First-principles data

Calculations on HfTe (P6̄m2) with DFT-r2SCAN yield a formation energy of -0.78 eV/atom.

With r²SCAN+rVV10, we obtain for Hf₂BCl₂ (P3̄m1) a difference between the highest and the lowest plasma frequency of 4.34 eV.

Calculations on BaSn₂S₃ (Cm) with DFT-r2SCAN yield an electronic permittivity by r2SCAN of 8.89.

Calculations on sodium cuprate(III) (C2/m) with DFT-r2SCAN yield a calculated least direct gap of 1.30 eV.

Calculations on InCrS3 (R3c) with r²SCAN+rVV10 yield a density of 4.55 g/cm³ and a cohesive energy of 3.99 eV/atom.

With DFT-r2SCAN, we obtain for silver indium sulfide (R3̄m) a calculated least direct gap of 0.43 eV. As measured, AgInS2 (I-42d) has a band gap of 1.86 eV (300 K, polarized electroreflectance).

Calculations on ReO3-type scandium fluoride with DFT-PBEsol yield a net magnetic moment of 0.00 μB/atom.

With DFT-PBEsol, we obtain for SrGa₇P (I4mm) a density of 5.76 g/cm³ and a states at Fermi level of 0.37 per eV per atom.

Calculations on K₅Br₇ (C2/m) with DD-r²SCANH with spin-orbit coupling yield a calculated band gap of 4.90 eV.

Calculations on 2H-MoSeS (P63mc) with r²SCAN+D4 yield a density-of-states mass of the electrons of 2.20 mₑ, an electrons' least distance to the next band, among the states near their edge of 0.00 eV, an electron mass in the lightest direction of 0.63 mₑ, an electron mass in the heaviest direction of 0.68 mₑ, an electrons' distance to the next band at their edge of 0.70 eV and a density-of-states mass of the holes of 0.85 mₑ.

With DFT-r2SCAN, we obtain for ordered HfGe₀.₅Si₀.₅O₄ (I4̄m2) a formation energy of -3.12 eV/atom.

Calculations on ZnGaAsTe (Cc) with r²SCAN+rVV10 yield a net magnetic moment of 0.00 μB/atom.